Crystal	Symmetry	System	Theory	Result	experimental value
YLuAl2O6	P-3m1	+2% uniaxial strain along [1-100]	r2SCAN meta-GGA	lattice parameter along the a axis 3.462 Å; lattice parameter c 11.34 Å; crystal density 5.910 g/cm^3; average nearest-neighbor distance ⟨dNN⟩ 1.923 Å; min. Al–1NN distance 1.803 Å; maximum first-shell bond length around aluminum 2.013 Å	-
VZnGa intermetallic	P6_3/mmc	-	DFT (PBEsol)	lattice parameter along the a axis 4.188 Å; lattice parameter c 5.459 Å; crystal density 7.450 g/cm^3; average nearest-neighbor distance ⟨dNN⟩ 2.522 Å; min. Zn–1NN distance 2.418 Å; maximum first-shell bond length around zinc 2.777 Å	-
Ti5In intermetallic	Cmmm	ε_[010] = +1.5%, uniaxial	r2SCAN meta-GGA	lattice parameter along the a axis 4.130 Å; lattice parameter b 12.73 Å; lattice parameter c 4.077 Å; crystal density 5.486 g/cm^3; average nearest-neighbor distance ⟨dNN⟩ 2.867 Å; min. In–1NN distance 2.902 Å	-
CaMgGe	P-62m	+0.8% uniaxial strain along [0001]	r2SCAN meta-GGA	lattice parameter along the a axis 7.296 Å; lattice parameter c 4.512 Å; crystal density 3.281 g/cm^3; average nearest-neighbor distance ⟨dNN⟩ 2.894 Å; min. Mg–1NN distance 2.776 Å; maximum first-shell bond length around magnesium 3.510 Å	-
tantalum titanium molybdenum silicide Ta2TiMoSi4	Pmm2	ε_[010] = +0.5%, uniaxial	r2SCAN meta-GGA	lattice parameter along the a axis 2.997 Å; lattice parameter b 7.952 Å; lattice parameter c 5.137 Å; crystal density 8.382 g/cm^3; average nearest-neighbor distance ⟨dNN⟩ 2.594 Å; min. Mo–1NN distance 2.560 Å	-
MgIr2O6	P42/mnm	-	r2SCAN meta-GGA	lattice parameter along the a axis 4.532 Å; lattice parameter c 9.318 Å; crystal density 8.760 g/cm^3; average nearest-neighbor distance ⟨dNN⟩ 1.949 Å	-
VO2	Cmcm	+0.75% biaxial strain in the (001) plane	r2SCAN meta-GGA	lattice parameter along the a axis 5.652 Å; lattice parameter b 8.344 Å	-
NbSn2S3Se3	R3	at p = 4 GPa	r²SCAN+rVV10	lattice parameter along the a axis 6.419 Å; lattice parameter c 16.80 Å; crystal density 5.514 g/cm^3; average nearest-neighbor distance ⟨dNN⟩ 2.517 Å; min. Nb–1NN distance 2.364 Å; maximum first-shell bond length around niobium 2.364 Å	-
TiCo4Al5	P4/mmm	-	r2SCAN meta-GGA	lattice parameter along the a axis 2.811 Å; lattice parameter c 15.41 Å; crystal density 5.709 g/cm^3; average nearest-neighbor distance ⟨dNN⟩ 2.478 Å	-
γ-trigermanium tetranitride	Fd-3m	-	HSE06 hybrid DFT	lattice parameter along the a axis 8.186 Å; crystal density 6.633 g/cm^3; average nearest-neighbor distance ⟨dNN⟩ 1.914 Å; min. N–1NN distance 1.886 Å; maximum first-shell bond length around nitrogen 1.983 Å	a = 8.213 Å (γ, spinel), density 6.57 g/cm³ (γ, spinel)
stannite-type Cu2CdSnTe4	-	-	r2SCAN meta-GGA	lattice parameter along the a axis 6.256 Å; lattice parameter c 12.37 Å; crystal density 5.958 g/cm^3; average nearest-neighbor distance ⟨dNN⟩ 2.645 Å	a = 6.198, c = 12.256 Å (powder), density 6.127 g/cm³ (stannite, 300 K, X-ray)
Hf4IrZn3 intermetallic	Pmmm	-	DFT (PBEsol)	lattice parameter along the a axis 3.385 Å; lattice parameter b 4.532 Å; lattice parameter c 8.992 Å; crystal density 13.27 g/cm^3; average nearest-neighbor distance ⟨dNN⟩ 2.794 Å	-